{"formula": "SnS (tin(II) sulfide)", "sg": "P213, No. 198", "xc": "r²SCAN", "r2SCAN high-frequency relative permittivity": 9.45, "experiment": "SnS (Pnma): electronic permittivity 14 (single crystal, along c, 300 K, oscillator fit to polarised far-infrared reflectivity)"}
{"formula": "Nb9Ga4C8", "sg": "R-3m, No. 166", "xc": "r²SCAN", "modulus of rigidity (G) [GPa]": 123, "Young's modulus of elasticity [GPa]": 308}